DFT results

Within DFT (r2SCAN), the tetragonal BaAu2Sn2 (100) surface (space group No. 129) (slab thickness = 7.1 Å) (remark: doubtful) is found to have a density of states within about 0.2 eV of the Fermi level of 0.632 states/eV per atom.
Within DFT (PBEsol), a Ca-for-Rb substitution in monoclinic RbKAuSb (space group No. 11) (1 out of 8) (remark: doubtful) is found to have a net spin moment of the cell of 0.193 μB and a largest spin moment on one atom of 0.013 μB.
the tetragonal Y3Ag2In (101) surface (space group No. 123) (slab thickness = 13.7 Å) was studied in PET-OMAD-S (machine-learned potential), where its surface energy equals 1.18 J/m².
Within HSEsol, the (110) surface of Ag2In3 (space group C2/m) (9.0 Å film) (remark: doubtful) is found to have a work function of 3.99 eV.
monoclinic Ti5Nb3CN7 (space group No. 8) was studied in DFT (PBEsol), where its density of states within about 0.4 eV of the Fermi level equals 0.407 states/eV per atom.
Zr2Mo2SiGe (space group P21/m) was studied in MACE-MPA-0 (machine-learned potential), where its energy of formation equals -0.68 eV per atom.
Within DFT (r2SCAN), hexagonal Hf2Cr3Ir (space group No. 194) is found to have a density of states within about 0.4 eV of the Fermi level of 0.879 states/eV per atom.
Within MACE-MPA-0 (machine-learned potential), monoclinic Mn3FeB3C (space group No. 6) is found to have a shear modulus (Hill average) of 155.3 GPa, a Young's modulus (Hill average) of 380.5 GPa, a highest zone-centre vibration of the computed cell of 717.2 cm⁻¹, a Poisson's ratio (Hill average) of 0.225, a longitudinal speed of sound in a polycrystal of 7.784 km/s and a transverse speed of sound in a polycrystal of 4.638 km/s.
monoclinic GdBiS3 (space group No. 8) was studied in hybrid DFT (HSE06), where its net moment equals 1.40 μB per atom.
Within hybrid DFT (HSE06), a neutral Cu-on-Nb antisite in hexagonal NbCu2 (space group No. 194) (periodic cell with 36 atoms) is found to have a density of states within about 0.4 eV of the Fermi level of 0.752 states/eV per atom.
Within v2-sregTM, the delta-Pd2Al3 (10-10) surface (slab thickness = 14.6 Å) is found to have a density of states within about 0.2 eV of the Fermi level of 0.311 states/eV per atom.
A free-standing 2D crystal of monoclinic BiRhBr6 (space group No. 5) (1L) was studied in DFT (LDA) (remark: doubtful: it includes the strain energy of another functional's geometry), where its energy of formation equals -0.82 eV per atom.
A neutral K vacancy in K2HfTaO6 (space group Fm-3m) (40-atom cell) was studied in DFT (r2SCAN), where its density of states within about 0.4 eV of the Fermi level equals 0.564 states/eV per atom.
Within DFT (PBEsol), a Hf-for-Sc substitution (11-fold site) in trigonal Sc6RuTe2 (space group No. 157) (1 out of 18) is found to have a substitution energy of 0.68 eV.
Cl substituting for S in a sheet of GdSI (1 in 12) was studied in hybrid DFT (HSE06), where its calculated widest gap near the Fermi level equals 3.270 eV, its net spin moment of the cell equals 85 μB and its largest spin moment on one atom equals 7.059 μB.
Within LAK, rhombohedral MnScBiFeO6 (space group No. 146) is found to have a density of states within about 0.4 eV of the Fermi level of 0.253 states/eV per atom, a spin polarisation near the Fermi level of -9.28 % and a largest spin moment on one atom of 3.685 μB.
Within r2SCAN+rVV10, the trigonal NaNiO6I (11-20) surface (space group No. 149) (slab thickness = 9.9 Å) is found to have an electron affinity of 6.39 eV.
Within DFT (LDA), a B-for-C substitution in cubic LiCoC4O4 (space group No. 215) (doped with 25% boron) (remark: doubtful) is found to have a net spin moment of the cell of 0.312 μB and a largest spin moment on one atom of 0.107 μB.
cubic HfNiGe (space group No. 216) was studied in r2SCAN+rVV10, where its hole mass (harmonic mean over directions) equals 0.484 m_e.
Within DFT (r2SCAN), the tetragonal CaYRh2 (110) surface (space group No. 123) (slab thickness = 9.5 Å) is found to have a mean distance to the nearest neighbour of 2.822 Å, a distance between the film's outermost nuclei of 7.521 Å and a shortest distance between two atoms of 2.721 Å.
monoclinic Sc4SbTeS2 (space group No. 10) was studied in LAK, where its density of states within about 0.4 eV of the Fermi level equals 0.457 states/eV per atom.
Within DFT (LDA), a sheet of Sb2S3 (space group P21/m) (3 layers) is found to have a calculated band gap of 0.88 eV. In the lab, bulk Sb2S3 (orthorhombic stibnite, Pnma) shows a band gap of 1.7 eV (single crystal, optical absorption).
hexagonal SrPt3Si2 (space group No. 194) was studied in hybrid DFT (HSE06) (remark: doubtful), where its density of states within about 0.4 eV of the Fermi level equals 0.368 states/eV per atom.
The (100) surface of Cd4HgSSe4 (space group Imm2) (8.6 Å film) was studied in vdW-DF2, where its electron affinity equals 4.97 eV.